GGA-PBEsol run on SmS (Fm-3m, cubic), +2% uniaxial deformation along [110] finished: near-Fermi-level density of states (DOS, window half-width ≈ 0.2 eV) = 4.039 states/eV per atom, mean magnitude of the group velocity on the Fermi surface = 0.517 10⁵ m/s, electron spin polarization in an energy window around EF = 95.75 %, maximum site-projected spin moment = 5.471 μB, total energy per atom referenced to zero strain = 2.495 meV/atom, axial stress under uniaxial loading (tensile positive) = 1.827 GPa
PW91 run on Bi2MnCa (P4/nmm, tetragonal), +4.5% shear, axes [110] and [001] (remark: not the ground state) finished: near-Fermi-level density of states (DOS, window half-width ≈ 0.2 eV) = 0.693 states/eV per atom, electron spin polarization in an energy window around EF = -25.60 %, maximum site-projected spin moment = 4.054 μB, total energy per atom referenced to zero strain = 3.417 meV/atom, shear stress = 0.856 GPa [experiment: unstrained Bi2MnCa (P4/nmm): ordered moment 3.73 μB (for Mn, 10 K, neutron powder diffraction)]
WC run on AlB2-type VB2 (P6/mmm, hexagonal), ε = +1.6% along [1-100], all other strain components zero finished: near-Fermi-level density of states (DOS, window half-width ≈ 0.2 eV) = 0.416 states/eV per atom, mean magnitude of the group velocity on the Fermi surface = 4.790 10⁵ m/s
GGA-PBEsol run on SnZrP2Cl2, nanosheet, lattice parameters set to ZrTiP2Cl2 values finished: near-Fermi-level density of states (DOS, window half-width ≈ 0.2 eV) = 0.544 states/eV per atom
GGA-PBEsol run on Ni2TiCoGe4 (Pm, monoclinic) finished: near-Fermi-level density of states (DOS, window half-width ≈ 0.2 eV) = 0.581 states/eV per atom
rSCAN run on Zr3Hf2CN4 (R-3m, rhombohedral) finished: near-Fermi-level density of states (DOS, window half-width ≈ 0.2 eV) = 0.289 states/eV per atom
revPBE run on FeNaAs (P4/nmm, tetragonal), +2% uniaxial deformation along [001] (remark: doubtful) finished: near-Fermi-level density of states (DOS, window half-width ≈ 0.2 eV) = 0.520 states/eV per atom
rev-vdW-DF2 run on NbMoTe4 (P-6m2, hexagonal) finished: near-Fermi-level density of states (DOS, window half-width ≈ 0.2 eV) = 0.572 states/eV per atom
GGA-PBE run on IrMnB2P2 (P1, triclinic), under 4 GPa pressure (remark: doubtful: the cells may differ in a second way, such as a distortion that only some of them made, so their differences needn't come from the stated change) finished: near-Fermi-level density of states (DOS, window half-width ≈ 0.2 eV) = 0.153 states/eV per atom
revPBE run on NiCo4Mn3 (Amm2, orthorhombic) finished: near-Fermi-level density of states (DOS, window half-width ≈ 0.2 eV) = 1.611 states/eV per atom
GGA-PBEsol run on SnAuPtGe7 (P1, triclinic) (remark: doubtful) finished: near-Fermi-level density of states (DOS, window half-width ≈ 0.2 eV) = 0.335 states/eV per atom
r2SCAN meta-GGA run on Ga3Mo2 (P4/m, tetragonal) finished: near-Fermi-level density of states (DOS, window half-width ≈ 0.2 eV) = 0.569 states/eV per atom
GGA-PBE run on AgCo3Nb2 (R-3m, rhombohedral) finished: near-Fermi-level density of states (DOS, window half-width ≈ 0.2 eV) = 1.562 states/eV per atom, electron spin polarization in an energy window around EF = -19.47 %, maximum site-projected spin moment = 1.312 μB
GGA-PBEsol run on Zn2Mn3Cr3C2 (P4mm, tetragonal) finished: near-Fermi-level density of states (DOS, window half-width ≈ 0.2 eV) = 1.104 states/eV per atom, electron spin polarization in an energy window around EF = -14.73 %, maximum site-projected spin moment = 1.469 μB
GGA-PBEsol run on Al2Au2Th (P4/nmm, tetragonal), +1.5% biaxial strain parallel to (110), zero out-of-plane strain finished: near-Fermi-level density of states (DOS, window half-width ≈ 0.2 eV) = 0.417 states/eV per atom, total energy per atom referenced to zero strain = 7.708 meV/atom, mean biaxial stress (tension positive) = 4.020 GPa
GGA-PBE run on Al4CoRhRu2 (P4/mmm, tetragonal) (remark: doubtful) finished: near-Fermi-level density of states (DOS, window half-width ≈ 0.2 eV) = 0.458 states/eV per atom
rev-vdW-DF2 run on AlCuSe2 (Amm2, orthorhombic), +2% biaxial strain parallel to (001), zero out-of-plane strain finished: near-Fermi-level density of states (DOS, window half-width ≈ 0.2 eV) = 0.222 states/eV per atom, mean magnitude of the group velocity on the Fermi surface = 7.992 10⁵ m/s, total energy per atom referenced to zero strain = 9.279 meV/atom, mean biaxial stress (tension positive) = 3.476 GPa
GGA-PBEsol run on NiSi2 (Fm-3m), -4.5% uniaxial strain along [001], other dimensions held finished: near-Fermi-level density of states (DOS, window half-width ≈ 0.2 eV) = 0.286 states/eV per atom, mean magnitude of the group velocity on the Fermi surface = 6.321 10⁵ m/s, total energy per atom referenced to zero strain = 17.30 meV/atom, axial stress under uniaxial loading (tensile positive) = -9.729 GPa
GGA-PBE run on In4CuAg3 (Pmm2, orthorhombic) finished: near-Fermi-level density of states (DOS, window half-width ≈ 0.2 eV) = 0.376 states/eV per atom
PBE+D3+U run on HgTm (Pm-3m, cubic) (remark: doubtful: the average over energy may be far from the value at the Fermi level itself, and can even change the other way) finished: near-Fermi-level density of states (DOS, window half-width ≈ 0.2 eV) = 3.979 states/eV per atom, mean magnitude of the group velocity on the Fermi surface = 1.081 10⁵ m/s, electron spin polarization in an energy window around EF = -87.11 %
SCAN run on FePt2Co (R-3m, rhombohedral) finished: near-Fermi-level density of states (DOS, window half-width ≈ 0.2 eV) = 0.817 states/eV per atom, mean magnitude of the group velocity on the Fermi surface = 4.108 10⁵ m/s, electron spin polarization in an energy window around EF = -59.83 %, maximum site-projected spin moment = 3.077 μB
r2SCAN+rVV10 run on Bi2Ag4Na (R-3m, rhombohedral), lattice parameters set to NaAg4Sb2 values finished: near-Fermi-level density of states (DOS, window half-width ≈ 0.2 eV) = 0.268 states/eV per atom
GGA-PBE run on 1T'-TaTe2 (C2/m, monoclinic) finished: near-Fermi-level density of states (DOS, window half-width ≈ 0.2 eV) = 0.348 states/eV per atom
GGA-PBE run on Cd2SSe (R-3m, rhombohedral) finished: near-Fermi-level density of states (DOS, window half-width ≈ 0.2 eV) = 0.109 states/eV per atom